First-principles data

Formula, Symmetry, Theory, Remark, Volume per atom [A^3/atom], expt.
SnSe2, I-42d, GGA-PBEsol, doubtful: it relaxed to a cell whose proportions differ from the given one's by over 8%, 29.9, SnSe2 (P-3m1): volume = 25.73 Å³/atom (diffraction)
1T-GeS2, P-3m1, r²SCAN+D3(BJ), -, 19.7, GeS2 (I-42d): volume = 22.88 Å³/atom (diffraction)